{"compound": "AuMoNb₂", "space_group": "#225", "method": "MACE-MPA-0 (machine-learned potential)", "remark": "without LO-TO splitting", "highest zone-center phonon frequency [cm-1]": 145}
{"compound": "C₂N₂PbS₂", "space_group": "#15", "method": "PET-OMAD-S (machine-learned potential)", "volume [Å³/atom]": 18.4, "measured": "volume 18.62 Å³/atom (diffraction)"}
{"compound": "Rb2HfCl4Br2", "space_group": "I4/mmm", "method": "GAM", "theoretical band gap [eV]": 3.59}
{"compound": "Se₄VZr", "space_group": "#12", "method": "rVV10", "volume [Å³/atom]": 23.5}
{"compound": "Al₂Mo₅Ru", "space_group": "#115", "method": "r2SCAN meta-GGA", "density of states within about 0.2 eV of the Fermi level [states/eV per atom]": 0.554}
{"compound": "AlGa₂Ir₃", "space_group": "#123", "system": "biaxially strained by +1.5% in the (001) plane, cell otherwise fixed", "method": "DFT (PBEsol)", "energy relative to the unstrained cell [meV/atom]": 10.11, "mean in-plane stress, positive in tension [GPa]": 7.478}
{"compound": "KAuCl2", "space_group": "R-3m", "method": "PBEsol+D3(BJ)", "remark": "doubtful: it relaxed to a cell whose proportions differ from the given one's by over 8%", "volume [Å³/atom]": 33.8}
{"compound": "Zr4MgSiC2", "space_group": "P-6m2", "method": "SevenNet-0 (machine-learned potential)", "shear modulus (Hill average) [GPa]": 37.30, "Young's modulus (Hill average) [GPa]": 99.73, "elastic constant C11 [GPa]": 170.1, "elastic constant C12 [GPa]": 79.72, "elastic constant C13 [GPa]": 76.54, "elastic constant C33 [GPa]": 124.5}
{"compound": "CrB-type ScSi", "space_group": "#63", "method": "HSE06 hybrid DFT", "volume [Å³/atom]": 18.0}
{"compound": "CrTaW₂", "space_group": "#44", "method": "r2SCAN meta-GGA", "remark": "without LO-TO splitting", "highest zone-center phonon frequency [cm-1]": 298}
{"compound": "NaAsF6", "space_group": "R-3", "method": "DFT (PBEsol)", "lowest optical phonon at the zone centre (negative if imaginary) [cm⁻¹]": 61.48}
{"compound": "AlO₃Y", "space_group": "#62", "system": "-2.4% (001) biaxial strain", "method": "r2SCAN meta-GGA", "remark": "without LO-TO splitting", "highest zone-center phonon frequency [cm-1]": 783}
{"compound": "CoIrNb₁₀", "space_group": "#12", "method": "rMS-RPBEl", "volume [Å³/atom]": 16.8}
{"compound": "LiLuSiCO6", "space_group": "R3", "method": "WC", "remark": "doubtful", "mean electron effective mass [m_e]": 1.20}
{"compound": "ScGaAlN3", "space_group": "Imm2", "method": "DFT (PBEsol)", "volume [Å³/atom]": 9.7}
{"compound": "CdSe", "space_group": "P63/mmc", "method": "WC", "volume [Å³/atom]": 22.5, "measured": "CdSe (P63mc): volume 28.05 Å³/atom (diffraction)"}
{"compound": "AlAsGa₂P₂", "space_group": "#119", "method": "DFT (PBEsol)", "bulk modulus [GPa]": 81}
{"compound": "Al₂InNP₂", "space_group": "#44", "system": "+1.5% (001) biaxial strain", "method": "EV93", "theoretical band gap [eV]": 1.36}
{"compound": "Li₃Lu₂ScTe₆", "space_group": "#162", "method": "DFT (PBEsol)", "lowest optical phonon at the zone centre (negative if imaginary) [cm⁻¹]": 64.56}
{"compound": "GeO₄Si", "space_group": "#1", "method": "HSE06+BSE", "binding energy of the lowest direct exciton [eV]": 1.175, "energy of the lowest bright exciton [eV]": 5.418, "refractive index at 589 nm with excitons": 1.707}
{"compound": "C₃Ga₂Hf₅", "space_group": "#166", "system": "4 GPa", "method": "r2SCAN meta-GGA", "density of states within about 0.2 eV of the Fermi level [states/eV per atom]": 0.216}
{"compound": "AsGaOZn", "space_group": "#29", "method": "SevenNet-l3i5 (machine-learned potential)", "bulk modulus [GPa]": 72}
{"compound": "LaNaOS", "space_group": "#129", "method": "DFT (PBEsol)", "remark": "without LO-TO splitting", "highest zone-center phonon frequency [cm-1]": 477}
{"compound": "AuInS₂", "space_group": "#166", "system": "uniaxially strained by -1% along [0001]", "method": "r2SCAN meta-GGA", "volume [Å³/atom]": 23.8}